DFT results

ordered Ga0.25Al0.75P0.75Sb0.25 (space group Cm), -3% uniaxial strain along [010], other dimensions held by r2SCAN+D3(BJ) → calculated band gap 0.5 eV
Al3Co (space group Cmcm) by SevenNet-0 (machine-learned potential) → shear modulus (Hill average) 33.85 GPa, Young's modulus (Hill average) 92.69 GPa, Poisson's ratio (Hill average) 0.369, longitudinal speed of sound in a polycrystal 6.221 km/s, transverse speed of sound in a polycrystal 2.833 km/s, elastic Debye temperature 396.7 K
SrAlPt2Ga4 (space group Amm2) by PET-OMat-S (machine-learned potential) → formation energy -0.5 eV per atom
ilmenite-type cadmium metagermanate by DFT (r2SCAN) → volume 11 Å³ per atom; vs experiment: CdGeO3 (C2/c): volume 13.41 Å³/atom (diffraction)
Sc3N2 (space group P-3m1), +1.5% biaxial strain in the (0001) plane by v2-sregTM → calculated band gap 0.0 eV
Cu2Ca2Ge2C (space group C2/m) by hybrid DFT (HSE06) → density of states within about 0.2 eV of the Fermi level 0.369 states/eV per atom
ordered Ba0.5Ca0.5MgIn (space group P-3m1) by DFT-PBEsol → lowest optical phonon at the zone centre (negative if imaginary) 61.96 cm⁻¹, resistivity from phonons at 300 K (in the basal plane) 38.88 μΩ cm, resistivity from phonons at 300 K (along c) 49.79 μΩ cm, electron-phonon coupling constant λ 0.358, electrons' mean free path at 300 K 6.261 nm
InFrO2 (space group I-42d), +1% uniaxial strain along [100] by PET-MAD-S 1.6 (machine-learned potential) → energy relative to the unstrained cell 0.464 meV/atom, uniaxial stress, positive in tension 0.653 GPa
Te2P2S (space group R-3m) by HSE06+D3 → volume 23 Å³ per atom
Al3PtLa2 (space group R-3m) by DFT (r2SCAN) → lattice constant a 5.675 Å, lattice constant c 13.65 Å, density 7.245 g/cm³, mean distance to the nearest neighbour 2.967 Å, shortest distance from La to its first shell of neighbours 3.293 Å, longest distance from La to its first shell of neighbours 3.476 Å
RuNiCu (space group P4mm), on the lattice of CoNiCu by vdW-DF-cx → density of states within about 0.2 eV of the Fermi level 1.082 states/eV per atom
CdBeSe2 (space group Pmc21) by hybrid DFT (HSE06) → electron effective mass 0.17 electron masses